Within r²SCAN+D3(BJ), ordered WS0.75Se1.25 (Pm, monoclinic) is found to have a volume of 19.5 Å³ per atom. ordered InP0.25As0.75 (Amm2, orthorhombic) was studied in PET-OMAD-S+D3(BJ) (machine-learned potential), where its volume equals 26.7 Å³ per atom. Within HSE06, Ag2Ge4O9 (Pca21) is found to have a volume of 12.6 Å³ per atom. Mg4Co8Al3Si (magnesium cobalt aluminum silicide) (Pm-3m, cubic) was studied in PBEsol, where its volume equals 11.8 Å³ per atom. HfMoZr4N6 (Pm) was studied in MACE-MPA-0 (machine-learned potential), where its volume equals 11.9 Å³ per atom. Within r2SCAN, TiGa7 (Fm-3m) (+1% biaxial strain in the (001) plane) is found to have a volume of 16.7 Å³ per atom. Within LDA, magnesium aluminate (Cmcm, orthorhombic) is found to have a volume of 8.3 Å³ per atom. Measurements on MgAl2O4 (Fd-3m) find a volume of 9.87 Å³/atom (diffraction). La5Y3Sb8 (lanthanum yttrium antimonide) (R-3m, rhombohedral) (+0.75% biaxial strain in the (0001) plane) was studied in r2SCAN, where its volume equals 33.5 Å³ per atom. Within vdW-DF2, Ta7Fe intermetallic (I4/mmm, tetragonal) is found to have a volume of 18.3 Å³ per atom. Within WC, WC-type zirconium monotelluride (+3% uniaxial strain along [1-100]) is found to have a volume of 23.6 Å³ per atom. In experiments on unstrained ZrTe (P-6m2), the volume is 23.68 Å³/atom (diffraction). Within MACE-MPA-0 (machine-learned potential), VRuPdSi3 (vanadium ruthenium palladium silicide) (Pmm2, orthorhombic) is found to have a volume of 15.9 Å³ per atom. Within PBEsol, Nb2MoAl intermetallic (P4/mmm, tetragonal) is found to have a volume of 16.5 Å³ per atom. Within HSE06, ordered Mg0.5Zn0.5S (Pmc2_1, orthorhombic) (-3.6% uniaxial strain along [010]) is found to have a volume of 21.0 Å³ per atom. Within PET-OMat-S (machine-learned potential), WRuCoAl9 intermetallic (R3, rhombohedral) is found to have a volume of 14.7 Å³ per atom. B8 beryllium selenide was studied in r2SCAN, where its volume equals 14.8 Å³ per atom. C34H28N4 (C2/m, monoclinic) (at 1.5 GPa) was studied in HSE06+D3(BJ), where its volume equals 8.8 Å³ per atom. Measurements on C34H28N4 (C2/m) at ambient pressure find a volume of 10.25 Å³/atom (296 K, diffraction). Ca3Sc3Sn2TaO14 (P321) (at 12 GPa) was studied in PBEsol, where its volume equals 12.6 Å³ per atom. Ta5MoCo4 (P4/mmm) was studied in EAM (force field), where its volume equals 14.8 Å³ per atom. V2SiN2S2 (P-6m2) was studied in LDA, where its volume equals 11.1 Å³ per atom. In6GaAs6Sb (R3m, rhombohedral) (+2.4% biaxial strain in the (0001) plane) was studied in PBEsol, where its volume equals 29.3 Å³ per atom. Sr3Mg3SeTeS4 (C2, monoclinic) was studied in PBEsol, where its volume equals 23.8 Å³ per atom. VCrPt6 intermetallic (P4/mmm, tetragonal) was studied in HSE06, where its volume equals 14.9 Å³ per atom. Cu2In2S3Te (C2) (at 3 GPa) was studied in HSE06, where its volume equals 22.6 Å³ per atom. TaAu intermetallic (Cmme, orthorhombic) was studied in OFR2, where its volume equals 17.3 Å³ per atom. Within PBEsol, Sc4SeS4 (C2/m, monoclinic) is found to have a volume of 19.6 Å³ per atom. Ti5WMn4 intermetallic (P4/mmm, tetragonal) (at 4 GPa) was studied in r2SCAN, where its volume equals 13.3 Å³ per atom. Within MACE-MPA-0 (machine-learned potential), Fe7Ni3 (C2/m) (+2% uniaxial strain along [001]) is found to have a volume of 11.6 Å³ per atom. Within LDA, CsVI6 (cesium vanadium iodide) (F-43m, cubic) is found to have a volume of 37.4 Å³ per atom. Within HSE06, RhMn3Ag2 intermetallic (Amm2, orthorhombic) (remark: not the ground state) is found to have a volume of 16.6 Å³ per atom. Ga4BN2P3 (R3m, rhombohedral) was studied in r2SCAN, where its volume equals 15.5 Å³ per atom. Within rev-vdW-DF2, Pb5C3Ge2 (P3m1, trigonal) is found to have a volume of 25.2 Å³ per atom. Within r2SCAN, MAX-phase Mo2GaC (-0.75% uniaxial strain along [11-20]) is found to have a volume of 13.2 Å³ per atom.